compound; space group; case; method; remark; result; measured
HInO2(100) slab; Pmn21, #31; d_slab = 8.2 Å; HSE06@PBE; -; theoretical band gap 3.19 eV; HInO2 (Pmn21): optical gap = 3.7 eV (at an unstated temperature, by diffuse reflectance, on a powder)
AgNO2; Imm2, #44; C atom occupying a N lattice site, sublattice concentration 1/8; r²SCAN+D3(BJ); -; "total magnetization of the cell 1 μB; largest atomic spin magnetic moment 0.092 μB"; -
ordered Sc0.5Al0.5N; C2/m, #12; neutral vacant N site, +1% equibiaxial strain in (11-20) ∥ cubic {110}, supercell size: 36 atoms, pure elemental reservoirs; PBE; -; ΔEf 3.58 eV; -
Sc3YO6; R3, #146; -; LAK; doubtful: it includes the strain energy of another functional's geometry; ΔHf -3.80 eV atom⁻¹; -
ordered Ge1.5Si1.5N4; P-6, #174; neutral vacant N site (next to 3 Si), supercell size: 28 atoms; r²SCAN+rVV10; -; largest atomic spin magnetic moment 0.106 μB; -
Ti2SO(010) slab; Imm2, #44; d_slab = 6.1 Å; PBE; doubtful: it includes the strain energy of another functional's geometry; surface energy per unit area 1.44 J m-2; -
delta-MoN; P63mc, #186; vanadium atom occupying a Mo lattice site (site 2 of 2), sublattice concentration 1/16; PET-OMat-S (machine-learned potential); -; substitution energy -1.25 eV; -
C; R-3m, #166; two-dimensional (2D) nanosheet, layer number N = 1; LDA; -; cleaving energy 0.18 J m-2; -
jadeite (AlNaSi2O6); -; -; PBE; doubtful: it includes the strain energy of another functional's geometry; ΔHf -2.70 eV atom⁻¹; formation enthalpy = -3030.9 kJ/mol (jadeite, 298 K)
InC(0001) slab; P63/mmc, #194; d_slab = 7.5 Å; PBEsol; -; "mean nearest-neighbor separation 2.213 Å; film thickness measured between the outermost atomic centers 4.971 Å; minimum atomic pair distance r_min 2.213 Å"; -
Pt4SeS7; P3m1; sheet, 2 layers; PBE; -; theoretical lowest direct bandgap 1.272 eV; -
SrPbTi2O6; Fm-3m; -; WC; doubtful: it includes the strain energy of another functional's geometry; mixing energy relative to SrTiO3 and PbTiO3 in the Pm-3m structure -0.640 meV atom⁻¹; -
MoTiSe2Te2; P3m1, #156; neutral vacant Te site (next to 3 Ti), supercell size: 24 atoms; r²SCAN+D3(BJ); -; density of states within about 0.4 eV of the Fermi energy 0.206 states/eV per atom; -
WC-type NbN; P-6m2; (11-20) surface, 4.4 Å film; PBEsol; -; work function φ 3.93 eV; NbN (phase not stated): work function = 3.92 eV
MoSSe; P-6m2, #187; neutral H interstitial, supercell size: 24 atoms; PBE+D3(BJ); -; maximum host-atom displacement 0.054 Å; -
Sr2Li2CTe(100) slab; Pmn21, #31; d_slab = 8.2 Å; LDA; -; VBM depth below vacuum 2.71 eV; -